Formula  Symmetry  Case  Method  Result  observed
CdHgSTe  R3m  -  PET-OMat-S (machine-learned potential)  formation energy per atom -0.33 eV/atom  -
PbSnBa$_{2}$O$_{6}$  P4/mmm  -  GGA-PBEsol  mass per unit volume 7.776 g/cm3; mean nearest-neighbour (NN) spacing 2.249 Å; length of lattice vector a 4.204 Å; unit-cell edge length c 8.418 Å; Sn-site bond length averaged over the 4 nearest neighbours 2.068 Å  -
BiSbSe2Te  R3m  +0.75% biaxial strain in the (0001) plane  r2SCAN+D3(BJ)  average volume per atom 29.9 Å3/atom  -
Ir$_{3}$LaB$_{2}$  P6/mmm  -  r²SCAN  mean density of states in a window of roughly ±0.2 eV centred on E$_{F}$ 0.342 states/eV per atom  -
MoTaN  P4/nmm  -0.8% uniaxial strain along [100]  GGA-PBE  unit-cell edge length c 7.858 Å; mass per unit volume 12.92 g/cm3; mean nearest-neighbour (NN) spacing 2.195 Å; minimum first-shell distance around N 2.189 Å; longest N bond length in the first coordination shell 2.275 Å; ⟨ε$_{⊥}$⟩ 0.223 %  unstrained MoTaN (P4/nmm): a = 3.081, c = 7.8 Å (diffraction)
La2TiScO6  P4/mmm  -  GGA-PBE  mean density of states in a window of roughly ±0.2 eV centred on E$_{F}$ 0.445 states/eV per atom  -
AlIn$_{2}$P$_{3}$  P3m1  on the lattice of In2AlAs3  PET-OMAD-S+D3(BJ) (machine-learned potential)  compression modulus 46 GPa  -
SnHg$_{2}$  Fm-3m  -  GGA-PBEsol  lowest optical-branch frequency at the BZ center (negative for an imaginary mode) 61.13 cm-1  -